Simulation summary

Pb5Ta4O15 [P-3m1]
functional: HSE06 hybrid DFT
volume: 13.5 Å³ per atom

InZrTaN4 [Imma]
functional: r2SCAN meta-GGA
volume: 13.2 Å³ per atom

TcH2 [P63mc]
functional: r2SCAN meta-GGA
volume: 6.7 Å³ per atom

MoAs [P-6m2]
functional: r2SCAN+rVV10
volume: 16.0 Å³ per atom

KOH·H2O [Cm]
functional: r2SCAN+rVV10
volume: 10.2 Å³ per atom

Al3Au3OsRu [P4mm]
functional: GGA-PBEsol
volume: 14.8 Å³ per atom

ScMn2B4 [Immm]
functional: r2SCAN meta-GGA
volume: 9.2 Å³ per atom

Cs2SrMgBr6 [P-3m1]
functional: r2SCAN+rVV10
volume: 36.6 Å³ per atom

BiPb2NaTe4 [P2/m]
functional: r2SCAN+rVV10
volume: 32.8 Å³ per atom

YNaCl4 [P-1]
functional: r2SCAN+rVV10
volume: 24.4 Å³ per atom

Hg2I2ClF [Cm]
functional: rev-vdW-DF2
volume: 30.4 Å³ per atom

BeThSi3 [I4mm]
functional: r2SCAN meta-GGA
volume: 16.7 Å³ per atom

AlLi2 [Cmcm]
functional: r2SCAN+rVV10
volume: 16.5 Å³ per atom

LiSr3TaO6 [R-3c]
functional: HSE06 hybrid DFT
volume: 14.1 Å³ per atom

arsenopyrite-type FeAsSe
functional: r2SCAN meta-GGA
volume: 15.7 Å³ per atom

ScNiP [F-43m]
functional: r2SCAN meta-GGA
volume: 15.0 Å³ per atom

CsZn2InTe4 [Ama2]
functional: r2SCAN meta-GGA
volume: 37.0 Å³ per atom

ordered Cs0.5Rb0.5Cl [Pmma]
functional: r2SCAN+rVV10
volume: 31.8 Å³ per atom

ZnCs2SiO4 [I-4]
functional: r2SCAN meta-GGA
volume: 17.1 Å³ per atom

Chevrel-type Mo6NaS8
functional: r2SCAN meta-GGA
volume: 18.6 Å³ per atom

SrCu2P4 [I4/mmm]
functional: GGA-PBE
volume: 18.8 Å³ per atom

ThBiN [P4/nmm]
functional: r2SCAN meta-GGA
volume: 24.8 Å³ per atom

Ga3Rh4SrGe3 [P-6m2]
functional: r2SCAN meta-GGA
volume: 16.6 Å³ per atom

Co2SrGe2 [I4/mmm]
functional: r2SCAN meta-GGA
volume: 17.9 Å³ per atom

ScTlO2 [R-3m]
functional: HSE06 hybrid DFT
volume: 14.6 Å³ per atom

Na3BN2 [P42/mnm]
functional: r2SCAN meta-GGA
volume: 13.8 Å³ per atom
experimental value: Na3BN2 (P21/c): volume 13.87 Å³/atom (diffraction)

Ca2N [P-3m1]
functional: GGA-PBEsol
volume: 23.3 Å³ per atom
experimental value: Ca2N (R-3m): volume 24.02 Å³/atom (298 K, diffraction)

UHgO3 [Pm-3m]
functional: r2SCAN+D4
volume: 15.4 Å³ per atom

PNCl2 [Ibca]
functional: r2SCAN+D4
volume: 22.7 Å³ per atom
experimental value: PNCl2 (Pnma): volume 23.65 Å³/atom (diffraction)

ordered Ba0.5Sr0.5Pt [Pmma]
functional: GGA-PBEsol
volume: 28.0 Å³ per atom

Rb2Au3 [P4332]
functional: r2SCAN meta-GGA
volume: 30.1 Å³ per atom
experimental value: Rb2Au3 (Immm): volume 28.51 Å³/atom (diffraction)

Au2Ta [P6/mmm]
functional: r2SCAN meta-GGA
volume: 17.1 Å³ per atom